Simulation summary

As1 Hf3 N1 (space group Cmcm)
functional: r²SCAN
imaginary part of the interband dielectric function at 3 eV: 12
imaginary part of the interband dielectric function at 5 eV: 9.1

Mg1 O4 V2 (space group C2/c)
functional: HSE06
largest unsigned sphere-projected magnetic moment among vanadium sites: 1.53 μB
measured: Mg1 O4 V2 (tetragonally distorted spinel, I-4m2): ordered moment 0.47 μB (for V, neutron diffraction)

Nb4 Ni1 (space group Fmmm)
functional: r²SCAN
nearest-neighbour Nb–Ni distance: 2.59 Å
distance between nearest niobium atoms: 2.75 Å

C1 Ge1 La1 Ru2 (space group Cmcm)
functional: r²SCAN
g(EF): 0.52 per eV per atom

Ce3 Cs3 Pb1 Te8 (space group R-3m)
functional: r²SCAN+rVV10
g(EF): 0.77 per eV per atom

Ga4 Pd3 Y2 (space group Cmce)
functional: r²SCAN
nearest-neighbour Pd–Ga distance: 2.54 Å
nearest-neighbour Y–Pd distance: 3.03 Å

K6 O5 Pb1 (space group I4mm)
functional: r²SCAN
volume: 18.6 Å^3/atom

Cr3 Mn3 O16 W2 (space group P1)
functional: r²SCAN+U
hole mass mh at 3 degrees from [1−10]: 1.1 m_0
hole mass mh at 3 degrees from [110]: 1.8 m_0

Ge1 Ni4 Sb3 Sr2 (space group P-4m2)
functional: r²SCAN
real permittivity ε′ at 633 nm: -3.8
absorptive part ε2 of the complex permittivity for 633 nm light: 9.5

Sr2IO6 (space group P4/mnc)
functional: r²SCAN
nearest-neighbour I–O distance: 1.86 Å
nearest-neighbour Sr–O distance: 2.61 Å

Ba4PoSe3 (space group Pmmm)
functional: r²SCAN+rVV10
nearest-neighbour Ba–Se distance: 3.26 Å
nearest-neighbour Ba–Po distance: 3.39 Å

In2 Ti1 (space group P4/mmm)
functional: r²SCAN
Fermi-level DOS projected onto Ti 3d orbitals (per eV per Ti atom): 0.75
Fermi-level DOS projected onto In 5s orbitals (per eV per In atom): 0.052
Fermi-level DOS projected onto In 5p orbitals (per eV per In atom): 0.25

In1 K3 Np2 O9 (space group P-3m1)
functional: r²SCAN+U
magnetization M: 0.00 Bohr magnetons per atom

Rb2Ga2Sb2Se (space group C2/m)
functional: r²SCAN+rVV10
volume: 33.0 Å^3/atom

TlAg2OsCl8 (space group P-1)
functional: r²SCAN+rVV10
volume: 24.2 Å^3/atom

C18H10Cl2N2 (space group P21/c)
functional: r²SCAN+rVV10
average electron effective mass: 4.60 m_0

Ag4 In1 Sc2 (space group R-3m)
functional: r²SCAN
imaginary part of the interband dielectric function at 0.5 eV: 65
imaginary part of the interband dielectric function at 0.75 eV: 37
imaginary part of the interband dielectric function at 1 eV: 19
imaginary part of the interband dielectric function at 1.25 eV: 16
imaginary part of the interband dielectric function at 1.5 eV: 15
imaginary part of the interband dielectric function at 2 eV: 15

Au1 Fe1 Pd3 (space group C2/c)
functional: r²SCAN
magnetization M: 0.82 Bohr magnetons per atom

Cl5 Cu1 K1 Mn1 (space group C2/c)
functional: r²SCAN+U+rVV10
avg. spin mag. moment per Mn (own + induced): 4 μB

Al1 Au2 Ca1 In1 (space group P4/nmm)
functional: r²SCAN
elastic tensor component C11: 111 GPa
elastic tensor component C12: 50.9 GPa
elastic tensor component C13: 71.0 GPa
elastic tensor component C33: 122 GPa
elastic tensor component C66: 21.4 GPa

Pd1 Sn4 (space group P4/nbm)
functional: r²SCAN
reflectivity (450 nm): 69 %
reflectivity (550 nm): 73 %
reflectivity (633 nm): 75 %
reflectivity (650 nm): 76 %

C1 S3 Sc8 Te3 (space group R-3m)
functional: r²SCAN
volume: 21.8 Å^3/atom

Bi1 Cs3 O6 Sb2 (space group P-3m1)
functional: r²SCAN
average electron effective mass: 0.42 m_0

RbBe2(BO3)F2 (space group R32)
functional: r²SCAN
occupation n_2p per F atom: 5.7
mean energy of the filled fluorine 2p states measured from the valence band edge: -1.80 eV

P2 Pt1 Se3 Y6 (space group C2/m)
functional: r²SCAN
E_f: -1.90 eV per atom

NbV4Sn (space group F-43m)
functional: r²SCAN
free-carrier plasma frequency: 3.42 eV
rms electron group velocity at EF: 2.20 ×10⁵ m/s
product of electrical resistivity ρ and carrier mean free path λ: 10.6 ×10⁻¹⁶ Ω m²
transport spin polarization Pt: -15 %

Bi1 F1 O2 Zn1 (space group P21/m)
functional: r²SCAN+rVV10
elastic tensor component C44: 81.7 GPa
elastic tensor component C55: 18.2 GPa
elastic tensor component C66: 25.5 GPa
elastic tensor component C15: -7.0 GPa
elastic tensor component C25: -6.4 GPa
elastic tensor component C35: -9.3 GPa

BiInF4 (space group I41/amd)
functional: r²SCAN with spin–orbit coupling
spin splitting ΔEVB: 0.00 meV
valence-band linear Rashba/Dresselhaus spin-splitting coefficient: 0.00 eV Å
conduction-band spin splitting: 0.00 meV
spin-splitting coefficient α for conduction electrons: 0.00 eV Å

CaYPd2Si4 (space group Amm2)
functional: r²SCAN
free-carrier plasma frequency: 4.99 eV
rms electron group velocity at EF: 7.38 ×10⁵ m/s
product of electrical resistivity ρ and carrier mean free path λ: 15.0 ×10⁻¹⁶ Ω m²
minimum plasma frequency: 3.68 eV
highest plasma frequency ωp in any direction: 5.91 eV
product of resistivity and electron mean free path along the most favourable axis: 10.4 ×10⁻¹⁶ Ω m²

Ba1 Ga5 Ir2 (space group Immm)
functional: r²SCAN
shear modulus of elasticity: 34.9 GPa
E-modulus: 83.5 GPa
Poisson's ratio σ: 0.20
mass per unit volume: 8.78 g/cm^3
bulk modulus (K): 41.7 GPa
universal anisotropy factor AU: 0.85

Cr1 O4 Y1 (space group I4122)
functional: r²SCAN+U
magnetisation μ0M: 0.15 T

Cu1 In5 Te8 (space group C2)
functional: r²SCAN+rVV10 shifted to the HSE06 gap
RI at 589 nm (along b): 3.81
refractive index n at 26° from [100] (λ = 589 nm): 3.85
refractive index at 589 nm at 26° to the c axis: 3.89